First-principles data

We ran BEEF-vdW on the (001) surface of Ti2Fe3Pt4 (C2/m) (23.0 Å film) (remark: doubtful) and found that its calculated band gap E_g is 0.00 eV. When bismuth incorporated on the sulfur sublattice in Zn3MgS4 (P-43m, No. 215) (1 in 16) is calculated with PBE0-1/3 (remark: doubtful), the calculated largest energy gap near the Fermi level is 2.340 eV. In experiments on Zn0.75Mg0.25S (alloy, P63mc), the band gap is 3.95 eV (film, 300 K, optical transmission). We ran HSE06+D3(BJ) on SnTiNb2S8 (C2) and found that its volume per atom is 19.3 Å³ per atom. When Al4CoGd2Ge2 (100) (I4/mmm, No. 139) (4.1 Å film) is calculated with PBEsol, the average nearest-neighbor distance is 2.578 Å, the slab thickness d between the centres of the outermost atoms is 2.513 Å and the shortest interatomic distance is 2.384 Å. We ran PBEsol on SnSi3CGe3 (R3m, No. 160) and found that its density of states within about 0.4 eV of the Fermi energy is 0.060 states/eV per atom. When IrTaO4 (C2/m, No. 12) is calculated with r²SCAN+D3(BJ)-ATM, the volume per atom is 13.2 Å³ per atom. We ran MACE-MPA-0 (machine-learned potential) on BaLa2O2 (I4/mmm) and found that its C44 is 8.58 GPa, its ν_H is 0.286, its longitudinal wave speed c_L in a polycrystal is 3.553 km/s, its speed of sound (shear waves, polycrystal) is 1.946 km/s and its θ_D from elastic constants is 200.3 K. When Al2Tm (Fd-3m, No. 227) is calculated with HSE06 (remark: doubtful: the run may have ended in a false, metastable or unconverged electronic or spin state), the density of states within about 0.4 eV of the Fermi energy is 1.286 states/eV per atom and the spin polarization around the Fermi energy is -65.55 %. When titanium incorporated on the scandium sublattice (site 1 of 2) in Sc2Se3 (C2/c, No. 15) (1 in 12) is calculated with HSE06 (remark: doubtful: it includes the strain energy of another functional's geometry), the substitution energy is 1.63 eV. We ran LDA on Ir3Ta (R-3m, No. 166) and found that its density of states within about 0.4 eV of the Fermi energy is 0.417 states/eV per atom. When a neutral Sc interstitial in Sc3Si5 (P31m) (24-atom cell, Sc-rich) is calculated with r2SCAN, the energy of formation is 1.82 eV. We ran LDA on Ni4Ru (110) (I4/m, No. 87) (4.0 Å film) (remark: doubtful: it includes the strain energy of another functional's geometry) and found that its surface energy σ is 3.32 J/m². When Ba2GeO2Te2 (110) (P21/m, No. 11) (9.3 Å film) is calculated with r2SCAN, the valence band maximum below the vacuum level is 3.18 eV. When Al3Ga2RuSc3 (10-10) (P-62m, No. 189) (22.9 Å film) is calculated with MACE-MPA-0 (machine-learned potential), the surface energy σ is 1.35 J/m². When a neutral nitrogen interstitial defect in AgAu2Ba8P (P2/m, No. 10) (24-atom cell) is calculated with TM, the density of states within about 0.4 eV of the Fermi energy is 0.789 states/eV per atom. We ran r2SCAN on Zn2Rh3Ba (P6/mmm, No. 191) and found that its C33 is 208.6 GPa, its C44 is 54.57 GPa, its ν_H is 0.319, its longitudinal wave speed c_L in a polycrystal is 4.556 km/s, its speed of sound (shear waves, polycrystal) is 2.349 km/s and its θ_D from elastic constants is 298.4 K.